formula  space group  case  theory  remark  result  measured
SnSiO$_{4}$ (100) surface  P$\bar{4}$2$_{1}$m  9.1 Å thick  PBE  -  electron affinity 5.55 eV  -
Ge$_{2}$Bi$_{2}$Se$_{5}$  P$\bar{3}$m1  nanosheet, 2-layer-thick film  r2SCAN+rVV10  -  ionization energy 5.48 eV  -
ZrTiSi$_{2}$ (100) surface  Pmn2$_{1}$  5.6 Å thick  PBE  -  surface energy 1.81 J/m2  -
InGaAsBi  R3m  (11-20) surface, 11.0 Å film  PBEsol  -  surface energy 0.46 J/m2  -
Pd$_{2}$Ni$_{3}$ (001) surface  Immm  6.8 Å thick  PBE  -  net moment 0.59 μB/atom  -
hexagonal CdTe (11$\bar{2}$0) surface  -  11.5 Å thick  SCAN  doubtful: it includes the strain energy of another functional's geometry  surface energy 0.24 J/m2  -
WMo$_{2}$  P$\bar{3}$m1  Zr$_\text{W}$ center, with 11.1% zirconium  r2SCAN  -  lattice constant a 4.482 Å; lattice constant c 2.750 Å; mean distance from the doped site to its 8 nearest neighbours 2.795 Å; change in volume per atom 1.037 %  -
r-BN  R3m  sheet, 3 layers  PBEsol  doubtful  ionization energy 5.95 eV  -
In$_{2}$GaS$_{3}$  -  nanosheet  LDA  -  ionization energy 6.48 eV  -
Ti$_{2}$HfCN$_{2}$  I4/mmm  -  r2SCAN  -  volume 10.6 Å³/atom  -
θ-Al$_{2}$O$_{3}$ (100) surface  -  5.8 Å thick  revPBE  doubtful: it includes the strain energy of another functional's geometry  surface energy 0.41 J/m2  Al2O3 (phase not stated): mean surface energy 0.905 J/m² (polycrystal)
ZrTiSn$_{3}$Se$_{10}$  Cm  -  r2SCAN+rVV10  -  density of states within about 0.4 eV of the Fermi level 0.175 states/eV per atom  -
Co3Zn2O8  P63mc  Mg substituting for Zn (4-fold site), 1 in 4  PBEsol  -  substitution energy -2.34 eV  -
C40 TaGe$_{2}$ (0001) surface  -  9.0 Å thick  PBEsol  -  mean distance to the nearest neighbour 2.601 Å; distance between the film's outermost nuclei 7.101 Å; shortest distance between two atoms 2.553 Å  -
InAlBi$_{2}$ (11$\bar{2}$0) surface  R$\bar{3}$m  4.3 Å thick  PBE  -  electron affinity 4.15 eV  -
C$_{2}$GeSi$_{5}$ (010) surface  Cm  10.6 Å thick  PBE  -  density of states within about 0.2 eV of the Fermi level 0.206 states/eV per atom  -
CaMgSi  Pnma  -  PBE  doubtful: it includes the strain energy of another functional's geometry  energy of formation -0.47 eV/atom  -
SnGeO4  P-421m  (100) surface, 6.9 Å film  PBE0@PBE  -  electron affinity 5.61 eV  -
FeB-type HfSi (001) surface  Pnma  7.9 Å thick  PBE  -  work function 4.03 eV  -
Mo3WS8  Imm2  Bi substituting for Mo (site 2 of 2), 1 in 6  LDA  doubtful  net spin moment of the cell 0.001 μB; largest spin moment on one atom 0.000 μB  -
KCoMnAs$_{2}$ (100) surface  I$\bar{4}$m2  7.6 Å thick  r2SCAN  doubtful  work function 3.75 eV  -
Cd$_{5}$S$_{3}$SeTe (11$\bar{2}$0) surface  R3m  6.4 Å thick  PBEsol  -  ionization energy 5.63 eV  -
InGa2AlP4  Cm  (010) surface, 9.8 Å film  LDA  -  electron affinity 4.14 eV  -
YP (001) surface  Fm$\bar{3}$m  8.4 Å thick  PBEsol  -  mean distance to the nearest neighbour 2.760 Å; distance between the film's outermost nuclei 5.673 Å; shortest distance between two atoms 2.718 Å  -
α-cristobalite SiO$_{2}$ (001) surface  -  7.1 Å thick  LDA  -  calculated band gap 3.46 eV  bulk SiO2 (amorphous, fused silica): band gap 8.9 eV
face-centered cubic Rh  -  -  r2SCAN  -  density of states within about 0.4 eV of the Fermi level 1.329 states/eV per atom; shear modulus (Hill average) 165.0 GPa; Young's modulus (Hill average) 414.5 GPa; elastic constant C11 450.2 GPa; elastic constant C12 199.7 GPa; elastic constant C44 198.4 GPa  shear modulus 154.2 GPa (single crystal, Voigt average of elastic constants measured at room temperature), Young's modulus 379 GPa (293 K, low reliability), C11 412.6 GPa (single crystal, 300 K), C12 193.5 GPa (single crystal, 300 K), C44 184.1 GPa (single crystal, 300 K)
PaSO  F-43m  -  PBEsol  -  density of states within about 0.4 eV of the Fermi level 1.496 states/eV per atom  -
NiSi$_{2}$  I4/mcm  Ni$_\text{Si}^{0}$ center, Si-rich chemical potentials, 24 atoms per supercell, biaxial ε$_{∥}$ = +0.8% in (001)  r2SCAN  -  defect formation energy -0.34 eV  -
W$_{2}$B  I4/mcm  C$_\text{B}$ center, with 25% carbon  PBEsol  -  lattice constant a 5.495 Å; lattice constant c 4.788 Å; mean distance from the doped site to its 10 nearest neighbours 2.360 Å; change in volume per atom -0.914 %  -
Pb$_{2}$TiSnO$_{6}$  Fm$\bar{3}$m  -  PBE+U  -  volume 13.3 Å³/atom  -
D022 NbPd3  I4/mmm  (100) surface, 5.9 Å film  PBE  -  surface energy 2.08 J/m2  -
Al3InSb3N  R3m  -  r2SCAN  -  density of states within about 0.4 eV of the Fermi level 0.300 states/eV per atom; energy of mixing from In4Sb3N and Al4Sb3N in the P-43m structure -8.732 meV/atom  -